Computed values

MoLa₂LiO₆ (space group P2₁/c) (transition: Curie) was studied in HSE06 fit to orders, where its Curie temperature TC in the mean-field approximation (energy-mapping method, HSE06) equals 6 K, its paramagnetic Curie temperature θp by energy-mapping analysis with HSE06 equals 6 K, its magnon band width W_mag (HSE06 fit to spin configurations) equals 6 meV and its spin-wave stiffness D from HSE06 energy mapping equals 11 meV Å². Measurements on it find a Curie-Weiss temperature of -45 K (from the Curie regime above about 150 K, from the magnetic susceptibility). Within HSE06 fit to orders, Mn₁₃Cu₁₁O₃₂ (space group R3) (transition: Curie) is found to have a Curie temperature TC in the mean-field approximation (energy-mapping method, HSE06) of 177 K, a paramagnetic Curie temperature θp by energy-mapping analysis with HSE06 of 45 K, a magnon band width W_mag (HSE06 fit to spin configurations) of 58 meV and a spin-wave stiffness D from HSE06 energy mapping of 60 meV Å².